[DFT-PBEsol] trigonal ordered Mg0.25Cd0.25Zn0.5S (No. 156), -2% biaxial strain in the (0001) plane: calculated smallest direct gap = 1.581 eV
[LAK] tetragonal HfSiO4 (No. 115): calculated smallest direct gap = 3.309 eV
[GW (G0W0@PBE)] orthorhombic ordered Mg0.5Zn0.5O (No. 31), +1% biaxial strain in the (001) plane: calculated smallest direct gap = 3.381 eV [experiment: Mg0.5Zn0.5O (alloy, P63mc): band gap = 4.5 eV (film)]
[DFT-PBE] monoclinic ordered Sn0.5Ge0.5Se0.75Te0.25 (No. 6): calculated smallest direct gap = 0.556 eV
[GW (G0W0@PBE)] tetragonal BiMgK (No. 129): calculated smallest direct gap = 0.742 eV [experiment: band gap = 0.02 eV (single crystal, 5.2 K, scanning tunnelling spectroscopy)]
[DFT-PBE] Sn9Si3O16 (C222), +3% biaxial strain in the (001) plane: calculated smallest direct gap = 1.714 eV
[HSE06@PBE] rhombohedral ordered Ga0.5Al0.5N (No. 160), +3% biaxial strain in the (0001) plane, other dimensions held: calculated smallest direct gap = 3.325 eV
[GW (G0W0@PBE)] SrCaS2 (P4/mmm): calculated smallest direct gap = 4.112 eV
[DFT-PBEsol] cubic perovskite TiPbO3, on the lattice of BaTiO3: calculated smallest direct gap = 1.624 eV
[DFT-HSE06] tetragonal Sc2O2S (No. 139), on the lattice of Sc2O2Se: calculated smallest direct gap = 3.349 eV
[HSE06@PBE] monoclinic LuYSi2O7 (No. 12): calculated smallest direct gap = 6.635 eV
[DFT-PBE] tetragonal Ti2PbSrO6 (No. 107), -0.75% uniaxial strain along [001]: calculated smallest direct gap = 2.017 eV
[DFT-r2SCAN] C (Fd-3m), +4.5% uniaxial strain along [001]: calculated smallest direct gap = 5.298 eV [experiment: unstrained C (diamond, Fd-3m): smallest direct gap = 7.3 eV (298 K)]
[DFT-r2SCAN] cubic Hf3N4 (No. 220): calculated smallest direct gap = 2.319 eV [experiment: Hf3N4 (cubic Th3P4 type, I-43d): band gap = 1.8 eV (nearly direct; spectroscopy combined with theory, soft X-ray spectroscopy)]
[DFT (LDA)] SnSe, sheet, +4.8% biaxial strain in its plane: calculated smallest direct gap = 1.077 eV
[B3LYP] zinc blende GaN: calculated smallest direct gap = 3.454 eV [experiment: band gap = 3.3 eV (zincblende, 0 K, direct)]